compound, space group, system, functional, remark, result, lab value
C14 TiZn2, "P63/mmc, #194", -, PBE, -, density of states within about 0.4 eV of the Fermi level 0.675 states/eV per atom; spin polarisation near the Fermi level -12.45 %; largest spin moment on one atom 0.749 μB, -
YNbO2S2, "P-4m2, #115", -, SevenNet-l3i5 (machine-learned potential), -, formation energy -1.56 eV/atom, -
hafnium tin sulfide (HfSnS4), "P3m1, #156", -, r2SCAN+rVV10, -, volume 22.8 Å³/atom, -
rhombohedral KNbO3, "R3m, #160", -, MS2, -, formation energy -2.55 eV/atom, "KNbO3 (orthorhombic perovskite, Amm2): formation enthalpy -1336 kJ/mol (powder, 298 K, oxide melt solution calorimetry with thermochemical cycle)"
O3-NaRhO2, -, biaxially strained by +1.5% in the (0001) plane, HSE06, -, calculated band gap 3.12 eV, "unstrained NaRhO2 (R-3m): band gap 1.8 eV (298 K, UV-vis diffuse reflectance)"
TiSi3C4, "P3m1, #156", -, LDA, -, lattice constant a 3.120 Å; lattice constant c 10.25 Å; density 3.462 g/cm³; mean distance to the nearest neighbour 1.892 Å; shortest distance from C to its first shell of neighbours 1.855 Å; longest distance from C to its first shell of neighbours 2.059 Å, -
Mg2HfGeO6, "R3, #146", biaxially strained by +2.25% in the (0001) plane, HSE06@PBE, -, calculated smallest direct gap 4.992 eV, -
hafnium titanium oxide (Hf3TiO8), "I-42m, #121", -, MACE-MPA-0 (machine-learned potential), -, volume 11.1 Å³/atom, -
barium zirconium titanium oxide (Ba2ZrTiO6), "Fm-3m, #225", -, PET-OMat-S (machine-learned potential), without LO-TO splitting, highest zone-center phonon frequency 744 cm-1, -
niobium tungsten oxide (NbWO4), "Cmmm, #65", -, LDA, -, lattice constant a 6.942 Å; lattice constant b 6.998 Å; lattice constant c 2.753 Å; density 8.462 g/cm³; mean distance to the nearest neighbour 1.980 Å; shortest distance from W to its first shell of neighbours 1.948 Å, -
calcite-type GaBO3, -, biaxially strained by -1.2% in the (0001) plane, HSE06@PBE, -, calculated smallest direct gap 6.253 eV, -
scandium aluminum nitride (Sc2AlN3), "I4/mmm, #139", +1% [110] uniaxial strain, r2SCAN0, -, calculated smallest direct gap 2.539 eV, -